According to r2SCAN meta-GGA, Y2ErAuZn2 [P-3m1] has an energy of formation of -0.7 eV per atom.

At the r2SCAN meta-GGA level, zinc-blende GaN [F-43m] (+3% biaxial strain in the (110) plane) shows a density of 5.811 g/cm³, a mean distance to the nearest neighbour of 1.967 Å, a shortest distance from Ga to its first shell of neighbours of 1.967 Å, a longest distance from Ga to its first shell of neighbours of 1.996 Å and a strain normal to the (110) plane of -1.410 %. As measured, unstrained GaN (zincblende, F-43m) has a density of 6.095 g/cm³.

At the MS0 level, TlNaCdSnS4 [I-4] shows a hole mass (harmonic mean over directions) of 1.535 m_e.

At the DFT (PBEsol) level, Sc3Se2S2 [C2/m] shows a density of states within about 0.2 eV of the Fermi level of 0.278 states/eV per atom, a shear modulus (Hill average) of 46.71 GPa, a Young's modulus (Hill average) of 113.8 GPa, a Poisson's ratio (Hill average) of 0.218, a longitudinal speed of sound in a polycrystal of 5.583 km/s and a transverse speed of sound in a polycrystal of 3.351 km/s.

According to DFT (PBEsol), KTaAs2 [I-42d] has a volume of 33 Å³ per atom.

At the SOGGA level, TaWAu8 [Cmmm] shows an energy of formation of 0.0 eV per atom.

According to DFT (PBEsol), V2MoO8 [Cmm2] (+2% uniaxial strain along [100]) has a volume of 13 Å³ per atom. Measurements on unstrained V2MoO8 (Cmm2) find a volume of 13.18 Å³/atom (diffraction).

At the r2SCAN meta-GGA level, IrNiSn4 [R-3m] shows a density of states within about 0.2 eV of the Fermi level of 0.357 states/eV per atom.

At the r2SCAN0 level, MgV2O6 [C2/m] (remark: doubtful: this method may have relaxed the cell to another structure than the given one) shows a calculated band gap of 5.2 eV.

At the r2SCAN+rVV10 level, CrGe2 [P6222] (remark: doubtful) shows a mean electron mass of 2.24 electron masses.

At the TPSSh level, AlBP2 [P-4m2] (external pressure of 12 GPa) shows a calculated smallest direct gap of 1.202 eV.

According to Stillinger-Weber (force field), Cd2Zn2Se3Te [C2] has a bulk modulus of 60 GPa.

At the DFT-LDA level, L12 Pt3Ag [Pm-3m] (uniaxially strained by +0.8% along [001]) shows a mean Fermi velocity of 4.446 10⁵ m/s, an energy relative to the unstrained cell of 0.316 meV/atom and a uniaxial stress, positive in tension of 0.909 GPa.

According to WC, MgCdSeTe [R3m] (external pressure of 2 GPa) has a volume of 29 Å³ per atom.

According to HISS, TiO2(B) [C2/m] (+1.5% axial strain along [001] at fixed cross-section) has a calculated smallest direct gap of 5.325 eV. As measured, unstrained TiO2 (anatase, I41/amd) has a smallest direct gap of 3.5 eV.

At the r2SCAN+rVV10 level, ZrHfS3Te [P3m1] shows an energy of formation of -1.7 eV per atom.